{"compound": "C10H8Cl2CuN2", "space_group": "#15", "method": "HSE", "theoretical min. direct gap [eV]": 3.17}
{"compound": "Pd6Ni2Mo", "space_group": "#12", "method": "r²SCAN", "E_f [eV per atom]": 0.01}
{"compound": "NiLiPO4", "space_group": "#63", "expt.": "NiLiPO4 (olivine, Pnma): ordered moment = 2.2 μB (for Ni)", "method": "HSE", "max abs(m) in Ni atomic spheres [μ_B]": 1.74}
{"compound": "AlCuRu2Sc4", "space_group": "#166", "method": "r²SCAN", "ρλ figure of merit along the worst transport axis [×10⁻¹⁶ Ω m²]": 15.8}
{"compound": "IrNi4Zr", "space_group": "#216", "method": "r²SCAN", "shear elastic modulus [GPa]": 112, "elastic modulus [GPa]": 289, "Poisson ratio (ν)": 0.29, "volumetric mass density [g/cm3]": 11.4, "inverse volume compressibility [GPa]": 227, "A^U": 0.01}
{"compound": "Cr3B7O13Cl", "space_group": "F-43c", "method": "r2SCAN+U", "n(Cl 3p) per atom summed over filled states": 5.7, "mean energy of the filled chlorine 3p states measured from the valence band edge [eV]": -2.92}
{"compound": "Pd8Mn2Te", "space_group": "#12", "method": "r²SCAN", "dNN(Mn–Pd) [Å]": 2.62, "dNN(Pd–Pd) [Å]": 2.68, "dNN(Pd–Te) [Å]": 2.69}
{"compound": "SnPt4Sc2Si", "space_group": "#38", "method": "r²SCAN", "dNN(Pt–Si) [Å]": 2.49, "dNN(Pt–Sn) [Å]": 2.63, "dNN(Sc–Pt) [Å]": 2.87}
{"compound": "TaCl2F2", "space_group": "#71", "method": "r2SCAN+rVV10", "ΔE(VB1–VB2) [eV]": 2.21}
{"compound": "SnZn4Ag5", "space_group": "#123", "method": "r²SCAN", "absorption cross section per particle volume (C_abs/V) for a small sphere immersed in water, 400 to 700 nm [μm²/μm³]": 14, "absorption cross section per particle volume (C_abs/V) for a small sphere immersed in water, 700 to 1350 nm [μm²/μm³]": 1.6}
{"compound": "LiNa5Br6", "space_group": "#12", "method": "r2SCAN+rVV10", "dNN(Li–Br) [Å]": 2.81, "dNN(Na–Br) [Å]": 2.91}
{"compound": "GaPdCoTi", "space_group": "#216", "method": "r²SCAN", "DOS at EF [per eV per atom]": 0.38}